Simulation summary

Calculations on SnHfO4 (space group #65) (biaxially strained by +3% in the (001) plane, cell otherwise fixed) with HSE06@PBE yield a computed Eg^dir of 3.713 eV.
With HSE06 hybrid DFT, we obtain for BiSbSe2Te (space group #160) (biaxially strained by +1.5% in the (0001) plane, cell otherwise fixed) a computed Eg^dir of 0.708 eV. As measured, unstrained BiSbSe2Te (alloy, R-3m) has a band gap of 0.26 eV (5 K, onset of infrared transmittance).
With GGA-PBEsol, we obtain for Zr2SiGeO8 (space group #47) a computed Eg^dir of 1.402 eV.
With GGA-PBE, we obtain for tetragonal GeO2 (biaxially strained by +1% in the (100) plane) a computed Eg^dir of 1.051 eV. In the lab, unstrained GeO2 (rutile, P42/mnm) shows a band gap of 4.68 eV.